Calculated properties

| Compound | Symmetry | Case | Method | Remark | Result | observed |
|---|---|---|---|---|---|---|
| MoPt2 | Immm | (110) surface, 6.8 Å film | PBEsol | - | surface energy γ 2.30 J m-2 | - |
| MgY2HfO6 (magnesium yttrium hafnium oxide) | P2_1/c, no. 14 | neutral O vacancy defect (site 3 of 3), 40-atom supercell, elemental reference states | PBEsol | - | formation enthalpy 6.75 eV | - |
| In4Al4P3As5 | Cm | - | RS-DDH | - | calculated largest gap near EF 1.456 eV; calculated highest occupied to lowest unoccupied eigenvalue gap 1.456 eV | - |
| intermetallic Ru2Rh3Co5 | P3m1, no. 156 | - | PBEsol+DMFT | - | largest persistent d-electron local moment in the paramagnet 0.973 μ_B; largest instantaneous d-electron local moment 1.713 μ_B | - |
| Y3BiTe2 | C2/m | (010) surface, 13.0 Å film | r2SCAN | - | WF 2.89 eV | - |
| HfSn3S6Se2 | P3m1, no. 156 | neutral Sn self-interstitial, 36 atoms per supercell | rev-vdW-DF2 | doubtful | net spin magnetisation per cell 0.456 μ_B; maximum atom-resolved spin moment 0.025 μ_B | - |
| NaGeP | P63mc | - | LDA | doubtful | average high-frequency dielectric constant 10.88; mean long-wavelength refractive index 3.299 | - |
| intermetallic Y4Rh3Pd | P4/mmm, no. 123 | neutral Pd vacancy defect, 32-atom supercell, elemental reference states | r2SCAN | - | formation enthalpy 1.75 eV | - |
| BaMo6Te8 (barium molybdenum telluride) | R-3, no. 148 | neutral interstitial C, 30-atom supercell, elemental reference states | HSE06 | doubtful: it includes the strain energy of another functional's geometry | formation enthalpy 2.65 eV | - |
| (101) intermetallic RuNi2Al3 surface | P4/mmm, no. 123 | film thickness 5.6 Å | r2SCAN | - | N(E) within ~0.2 eV of EF 0.627 states/eV per atom | - |
| Zn6S3Se2Te | Cm, no. 8 | - | r2SCAN | - | lattice constant a 14.68 Å; b-axis length 3.963 Å; length of lattice vector c 9.440 Å | - |
| ordered In0.25Ga0.75Te0.25Se0.75 | P1, no. 1 | neutral Ga vacancy defect (site 5 of 6), 32-atom supercell, elemental reference states | optB88-vdW | doubtful: it includes the strain energy of another functional's geometry | formation enthalpy 2.21 eV | - |
| Mg4VO5 (magnesium vanadium oxide) | I4/m, no. 87 | - | SevenNet-l3i5 (machine-learned potential) | not the ground state | G_VRH 84.83 GPa; polycrystalline Young's modulus (Hill) 210.9 GPa; stiffness matrix element C11 239.0 GPa; stiffness matrix element C12 80.94 GPa; stiffness matrix element C13 86.83 GPa; stiffness matrix element C33 245.4 GPa | - |
| VPO5 | P4/nmm, no. 129 | atomically thin sheet, 1 monolayer | r2SCAN+D3(BJ) | - | calculated min. direct gap 2.217 eV | - |
| 1T-SnSe2 | - | - | HSE06+D3 | - | lattice constant a 3.813 Å; length of lattice vector c 6.339 Å | a = 3.811, c = 6.137 Å (powder X-ray diffraction) |
| CuTiGe (copper titanium germanide) | I4/mmm, no. 139 | - | r2SCAN+D3(BJ) | - | N(E) within ~0.4 eV of EF 0.389 states/eV per atom | - |
| SrMg2Ti2O7 (strontium magnesium titanium oxide) | Imm2, no. 44 | neutral O vacancy defect (next to 2 Ti), 24-atom supercell, elemental reference states | r2SCAN | - | formation enthalpy 6.39 eV | - |
| Zr5Sn3Si (zirconium tin silicide) | P6_3/mcm, no. 193 | Sb dopant on a Sn site, substitution level 1/12 | r2SCAN | - | lattice constant a 8.674 Å; length of lattice vector c 5.870 Å; mean distance between the dopant and its 13 nearest neighbours 3.223 Å; relative change in volume per atom -0.172 % | - |
| ZrTiMoCu | F-43m | Mn substituting for Ti, 1 in 8 | r2SCAN+rVV10 | - | N(E) within ~0.4 eV of EF 0.702 states/eV per atom; spin polarization ratio near the Fermi energy 4.44 %; net spin magnetisation per cell 4.636 μ_B; maximum atom-resolved spin moment 3.752 μ_B | - |
| AlGa3Te2SSe | Cm | - | LDA | - | direction-averaged hole mass mh (harmonic mean) 0.308 mₑ | - |
| LaGe5 (lanthanum germanide) | Immm, no. 71 | Al dopant on a Ge site (10-fold site), substitution level 1/20 | r2SCAN+SOC | - | N(E) within ~0.4 eV of EF 0.391 states/eV per atom | - |
| In2TiF6 (indium titanium fluoride) | C2/m, no. 12 | (010) face, film thickness 11.3 Å | HSEsol | - | E_vac − E_VBM 6.54 eV | - |
| MnS2 | R-3m | sheet, 4 layers | HSE06 | doubtful | EA 5.55 eV | - |
| Cu2CoCrO4 (copper cobalt chromium oxide) | C2/m, no. 12 | N dopant on an O site (next to 3 Co and 1 Cu), substitution level 1/16 | HSE06 | - | calculated highest occupied to lowest unoccupied eigenvalue gap 0.224 eV; maximum atom-resolved spin moment 2.825 μ_B | - |
| ordered LaP0.75Sb0.25 | Pmmm, no. 47 | C dopant on a P site (site 2 of 2), substitution level 1/12 | WC | doubtful: it includes the strain energy of another functional's geometry | ΔE_sub 4.83 eV | - |
| CaRuBi2O8 (calcium ruthenium bismuth oxide) | P2/m, no. 10 | neutral Bi vacancy defect, 24 atoms per supercell | SOGGA | - | N(E) within ~0.4 eV of EF 0.339 states/eV per atom | - |
| intermetallic YAuBi2 | P4/mmm, no. 123 | neutral Y antisite on the Bi site, 32-atom supercell, elemental reference states | vdW-DF3-opt1 | - | formation enthalpy -1.54 eV | - |
| Nb2RhS6 (niobium rhodium sulfide) | C2/m, no. 12 | atomically thin sheet, 2-layer | rVV10 | - | cleavage energy Ecl 0.48 J m-2 | - |
| Ca3SnSe4 | P4/mmm | (110) surface, 11.8 Å film | r2SCAN | - | EA 2.54 eV | - |
| Bi2Sb4S2Te7 | P3m1, no. 156 | Cl dopant on a Te site (site 5 of 7), substitution level 1/21 | HSE06+D3(BJ) | - | calculated largest gap near EF 0.278 eV; calculated highest occupied to lowest unoccupied eigenvalue gap 0.000 eV | - |
| HfNb2P (hafnium niobium phosphide) | Cmcm, no. 63 | Mo dopant on a Hf site, substitution level 1/6 | MS-PBEl | - | N(E) within ~0.4 eV of EF 0.472 states/eV per atom | - |
| RbCaF3 (rubidium calcium fluoride) | P4/mbm, no. 127 | (101) face, film thickness 14.5 Å | r2SCAN+D3(BJ)-ATM | - | E_vac − E_VBM 7.88 eV | - |